Relaxed structures from a DFT study of β-Ga2O3 (C2/m) with W on 8.33% of the Ga sites (3.2×10²¹ cm⁻³); periodic array of neutral dopants, site beside 6 O, at the undoped r2SCAN lattice

They can include metastable forms, forms that only their symmetry keeps from distorting, and reference structures, such as a clean host or a free molecule. Many lattices were held, and may come from another functional.

A doped cell (11 Ga, 18 O and 1 W atoms), relaxed in r2SCAN on the undoped crystal's lattice:
30
Lattice="-1.3886 0 5.6408 6.1282 4.5596 0.0024 -6.1282 4.5596 -0.0024" pbc="T T T"
O -4.127 4.536 0.313
O 2.001 6.103 0.316
O 2.037 3.04 0.365
Ga -2.195 1.585 1.029
Ga -2.195 4.495 1.029
W -2.19 7.599 1.046
O -0.278 1.535 1.4
O -0.278 4.544 1.4
O -0.275 7.599 1.376
Ga 0.714 3.04 1.719
Ga -5.382 4.593 1.659
Ga 0.747 6.046 1.662
O -2.599 3.04 2.213
O 3.524 4.674 2.21
O -2.604 5.966 2.208
O -4.959 4.541 3.428
O 1.169 6.098 3.431
O 1.236 3.04 3.485
Ga -2.096 3.04 3.977
Ga 4.002 4.582 3.985
Ga -2.126 6.057 3.982
O -1.148 7.599 4.244
O -1.089 1.526 4.266
O -1.089 4.553 4.266
Ga 0.802 1.485 4.58
Ga 0.802 4.595 4.58
Ga 0.776 7.599 4.588
O -3.431 3.04 5.278
O 2.695 4.681 5.324
O -3.433 5.958 5.321
